DFT results

K2Cd2OSe2 (C2/m, #12), +3% biaxial strain in the (010) plane; GW (G0W0@r2SCAN); calculated Eg: 2.41 eV
rocksaline MgMoN2, +3% biaxial strain in the (0001) plane, other dimensions held; DFT (r2SCAN); strain energy Es: 37.08 meV/atom; mean biaxial stress (tension positive): 19.45 GPa
RhPt2Zn (Cmmm, #65); PET-OMat-S (machine-learned potential); bulk modulus K: 207 GPa
Zr2Fe2Al (Immm, #71), +3% uniaxial strain along [100]; HSE12; density of electronic states g(E) within roughly 0.2 eV on either side of the Fermi level: 0.402 states/eV per atom; strain energy Es: 7.716 meV/atom; uniaxial stress (tension positive): 5.429 GPa
SrCa2Al2As4 (C2/m, #12); DFT (PBEsol) (remark: without LO-TO splitting); highest phonon wavenumber at q = 0 (without LO–TO splitting): 370 cm^-1
Al5Ge (Cmmm, #65); MACE-MPA-0 (machine-learned potential); E_f: 0.06 eV atom⁻¹
NaTl2TaO4 (Cm, #8); DFT-LDA; directionally averaged hole effective mass (harmonic mean): 1.421 m0
In4N3Sb (Pm, #6); M06-SX; calculated Eg: 0.00 eV
Nb2W5 (R-3m), -0.5% biaxial strain in the (0001) plane; DFT (r2SCAN); minimum optical phonon frequency ω_min at the Γ point (imaginary modes negative): 141.7 cm^-1
Cd3Zn2STe4 (Cm); evGW0@r2SCAN; calculated Eg: 1.86 eV
Ba2Rh2Zn (Immm, #71); HSE03; density of electronic states g(E) within roughly 0.2 eV on either side of the Fermi level: 0.344 states/eV per atom
Zr2ZnAgIn2 (P-6m2); SG4; density of electronic states g(E) within roughly 0.4 eV on either side of the Fermi level: 0.555 states/eV per atom
Be2SbN3 (Cmc2_1, #36), at 10 GPa; hybrid DFT (HSE06); mean atomic volume: 9.1 Å³/atom
L12 TiPd3, -3% uniaxial strain along [111]; hybrid DFT (HSE06); minimum optical phonon frequency ω_min at the Γ point (imaginary modes negative): 121.6 cm^-1
Mg2MnHf3Ir6 (Immm); DFT (PBEsol); density of electronic states g(E) within roughly 0.4 eV on either side of the Fermi level: 0.310 states/eV per atom; spin polarisation near the Fermi level: 1.59 %; VRH shear modulus G: 86.18 GPa; aggregate Young's modulus Y (VRH): 227.6 GPa; highest spin magnetic moment among all atomic sites: 3.885 μB; Poisson's ratio (Hill): 0.320
BaLa2YRu (P4/mmm); DFT (PBEsol); E_f: -0.07 eV atom⁻¹
CsNa2Au3 (P4/mmm); DFT (r2SCAN); volumetric mass density: 8.101 g/cc; average nearest-neighbor distance: 3.076 Å; lattice parameter along the a axis: 3.780 Å; unit cell dimension c: 11.04 Å; average of the 8 shortest interatomic distances from the Na site: 3.049 Å
FeC2N2S2 (C2/m, #12), -0.75% uniaxial strain along [100]; rVV10 (remark: not the ground state); calculated Eg: 0.00 eV [experiment: unstrained FeC2N2S2 (C2/m): band gap 3.2 eV (powder, diffuse reflectance)]
CdSnZn2Te4 (I-4, #82), -1.5% uniaxial strain along [001]; evGW@r2SCAN; calculated lowest direct band-gap energy E_dir: 2.080 eV
AuZn5 (P-62m, #189); DFT (PBEsol); E_f: -0.12 eV atom⁻¹
ordered Ba0.5Sr0.5Cd2InGa (Amm2, #38); DFT (r2SCAN) (remark: without LO-TO splitting); highest phonon wavenumber at q = 0 (without LO–TO splitting): 185 cm^-1
NaLiMgSe2 (P3m1, #156); PBEsol+D3(BJ); calculated lowest direct band-gap energy E_dir: 2.213 eV
LaRu2SiAs (I4mm, #107), -1% biaxial strain in the (001) plane; DFT (PBEsol); mean atomic volume: 17.5 Å³/atom
LiCuSc2Se4 (I-42m), +5.4% shear strain between [100] and [001]; DFT (r2SCAN); total (electronic + ionic) dielectric constant: 9.0
Pb2Zn2Se3Te (Cm); DFT (PBEsol); E_f: -0.44 eV atom⁻¹
BaTeBr (Immm, #71); WC (remark: doubtful: it includes the strain energy of another functional's geometry); E_f: -1.75 eV atom⁻¹
Zr3Mo (Cmmm, #65), on the lattice of Ta3Mo; hybrid DFT (HSE06); density of electronic states g(E) within roughly 0.2 eV on either side of the Fermi level: 0.765 states/eV per atom
Ti3Pt3Ge2Si (P3m1, #156); PET-OMat-S (machine-learned potential); mean atomic volume: 17.6 Å³/atom
TaNiCuAl (F-43m, #216); PET-OMAD-S (machine-learned potential) (remark: without LO-TO splitting); highest phonon wavenumber at q = 0 (without LO–TO splitting): 286 cm^-1
LaCdO2Br (I4mm, #107); DD-r2SCANH; calculated Eg: 3.57 eV
ordered HfSSe0.5Te0.5 (P3m1, #156); r2SCAN+rVV10; mean atomic volume: 25.0 Å³/atom
Ba4PBiO (I4mm, #107); PET-OMAD-S (machine-learned potential); elastic modulus C44: 13.16 GPa; Poisson's ratio (Hill): 0.322; longitudinal wave velocity of the polycrystalline aggregate: 3.072 km s⁻¹; polycrystalline shear wave velocity: 1.575 km s⁻¹; Debye temperature from elastic wave velocities: 161.9 K